DFT results

Cl4 Cr1 I2 V1 (space group #12) by r2SCAN+rVV10 (remark: not the ground state) → volume per atom 28.4 Å^3/atom
pyrite-type PdSe2 by r2SCAN meta-GGA → volume per atom 20.2 Å^3/atom [lab value: PdSe2 (Pbca): volume = 21.20 Å³/atom (diffraction)]
SnGe2SiSe8 (space group P2) by DFT (PBEsol) → volume per atom 27.5 Å^3/atom
Ag2 Al2 S1 Te3 (space group #5) by HSE06 hybrid DFT → volume per atom 28.2 Å^3/atom
Cd1 Hg8 Mg1 Se8 Te2 (space group #5) by DFT (PBEsol) → volume per atom 29.8 Å^3/atom
Co3 Fe1 Ni6 Pt2 V4 (space group #5) by MACE-MPA-0 (machine-learned potential) → volume per atom 12.1 Å^3/atom
Hf3ZrN (space group Pm-3m) by MS-B86bl → volume per atom 18.1 Å^3/atom
B2 Pt3 (space group #167) by DFT (PBEsol) → volume per atom 12.1 Å^3/atom
Mo1 Ta4 W1 (space group #123) by EAM (force field) → volume per atom 17.2 Å^3/atom
Co8 Pt3 (space group #12) by r2SCAN meta-GGA → volume per atom 12.2 Å^3/atom
Cd2HgZn2Se5 (space group R3m) by DFT (PBEsol) → volume per atom 25.9 Å^3/atom
Cu2 Si1 Te3 (space group #43) by DFT (PBEsol) → volume per atom 25.5 Å^3/atom